{"formula": "HfW", "sg": "Pm-3m", "case": "(110) biaxial strain, ε∥ = +2.4%, ε⊥ = 0", "xc": "LDA (VWN)", "calculated band gap [eV]": 0.00}
{"formula": "SbNbC2", "case": "sheet, -2.4% uniaxial strain in its plane, at right angles to a shortest lattice vector", "xc": "PBE+SOC", "calculated band gap [eV]": 0.64}
{"formula": "KNbO3", "sg": "Pm-3m", "xc": "mBJ", "calculated band gap [eV]": 2.26}
{"formula": "HGaO2", "sg": "Pnnm", "xc": "GW (G0W0@PBE)", "calculated band gap [eV]": 5.46, "experimental value": "HGaO2 (Pnma): band gap 4.9 eV (nanostructure, UV-vis absorption)"}